Calculated properties

Calculations on Ga5PAs4 [I-4] with r2SCAN meta-GGA yield a m<sub>h</sub>* (harmonic average over directions) of 0.144 m₀. With DFT (PBEsol), we obtain for orthorhombic Ag<sub>8</sub>CuNi [Cmmm, No. 65] (-1.5% biaxial strain in the (001) plane) a mean density of states in a window of roughly ±0.2 eV centred on E<sub>F</sub> of 0.329 states/eV per atom, a strain energy of 3.091 meV/atom and a mean biaxial stress (tension positive) of -2.215 GPa. Calculations on hexagonal IrB [P6<sub>3</sub>/mmc, No. 194] with DFT (PBEsol) yield a mean density of states in a window of roughly ±0.2 eV centred on E<sub>F</sub> of 0.146 states/eV per atom. With OFR2, we obtain for orthorhombic AlBNP [Pmm2, No. 25] (+1.2% uniaxial strain along [001]) a calculated bandgap energy of 0.00 eV. Calculations on hexagonal LaScO<sub>3</sub> [P6<sub>3</sub>/mmc, No. 194] with DFT (PBEsol) yield an average volume per atom of 14.8 Å3/atom. In experiments on LaScO3 (Pnma), the volume is 13.31 Å³/atom (diffraction). With DFT (PBEsol), we obtain for monoclinic Na<sub>2</sub>ZnSnSeS<sub>3</sub> [Cm, No. 8] (remark: doubtful) an average electronic part of the relative permittivity of 5.011 and a polarization-averaged long-wavelength refractive index of 2.239. With AM05, we obtain for CrB-type ScSi an average volume per atom of 17.6 Å3/atom. With GAM, we obtain for tetragonal Zr<sub>4</sub>LiAg [P4/mmm, No. 123] a mean density of states in a window of roughly ±0.4 eV centred on E<sub>F</sub> of 0.815 states/eV per atom. Calculations on monoclinic Ba<sub>2</sub>MgAgAu<sub>4</sub>Zn<sub>4</sub> [C2/m, No. 12] with DFT (PBEsol) yield an E<sub>f</sub> of -0.44 eV per atom. With r2SCAN meta-GGA, we obtain for monoclinic Ge<sub>3</sub>Si<sub>6</sub>C [Cm, No. 8] (+1.5% uniaxial strain along [001]) a longest C–neighbour distance in the first coordination sphere of 2.171 angstrom and a mean transverse strain ε<sub>trans</sub> of -0.241 %. Calculations on orthorhombic Nb<sub>3</sub>Pd [Cmmm, No. 65] with PET-OMat-S (machine-learned potential) yield an average volume per atom of 17.5 Å3/atom. With HSE06 hybrid DFT, we obtain for orthorhombic HfTiGe<sub>2</sub>O<sub>8</sub> [Cmm2, No. 35] (on the lattice of HfSnGe2O8) a calculated bandgap energy of 3.40 eV. With DFT-LDA, we obtain for 1T-TaS2 [P-3m1] a mean density of states in a window of roughly ±0.2 eV centred on E<sub>F</sub> of 0.452 states/eV per atom and a ⟨v<sub>F</sub>⟩ of 5.792 10⁵ m/s. Calculations on trigonal CsLaSe<sub>2</sub>O<sub>8</sub> [P-3m1, No. 164] with r2SCAN meta-GGA yield an E<sub>f</sub> of -1.68 eV per atom. With HSE06 hybrid DFT, we obtain for cubic HfTi<sub>3</sub>CN<sub>3</sub> [Pm-3m, No. 221] a frequency of the lowest Γ-point optical mode (negative values denote imaginary frequencies) of 206.9 cm^-1. Calculations on KLiNb2O6 [R3m] with r2SCAN meta-GGA yield a frequency of the lowest Γ-point optical mode (negative values denote imaginary frequencies) of -54.71 cm^-1, an average electronic part of the relative permittivity of 4.643, a polarization-averaged long-wavelength refractive index of 2.155 and a refractive index difference n<sub>e</sub> − n<sub>o</sub> of -0.122. Calculations on orthorhombic ordered Si<sub>0.5</sub>Ge<sub>0.5</sub> [Imm2, No. 44] (at 1 GPa) with r2SCAN meta-GGA yield a longest Si–neighbour distance in the first coordination sphere of 2.415 angstrom and a volume strain ε<sub>V</sub> of -1.255 %. Calculations on monoclinic TiMo<sub>2</sub>CN<sub>2</sub> [Cm, No. 8] with HSE06 hybrid DFT yield an E<sub>f</sub> of -0.81 eV per atom. With r2SCAN meta-GGA, we obtain for HgBeZn2S2Se2 [P2] a calculated E<sub>g</sub> (direct) of 1.536 eV. Calculations on La2Cu2Sn [Cmmm] with DFT (PBEsol) yield an average volume per atom of 23.2 Å3/atom. With r2SCAN meta-GGA, we obtain for tetragonal Pd<sub>8</sub>Te [I4/mmm, No. 139] (+1% uniaxial strain along [001]) a mean transverse strain ε<sub>trans</sub> of -0.421 %. Calculations on HfNb3Ti2N6 [P3m1] with HSE06 hybrid DFT yield a calculated bandgap energy of 0.00 eV. With DFT-LDA, we obtain for Ga4N3Sb [Pm] a mean density of states in a window of roughly ±0.2 eV centred on E<sub>F</sub> of 0.185 states/eV per atom. With SevenNet-l3i5 (machine-learned potential), we obtain for tetragonal Ba<sub>2</sub>Fe<sub>2</sub>OSe<sub>2</sub>F<sub>2</sub> [I4/mmm, No. 139] (remark: without LO-TO splitting) an ω<sub>max</sub>(Γ) of 360 cm^-1.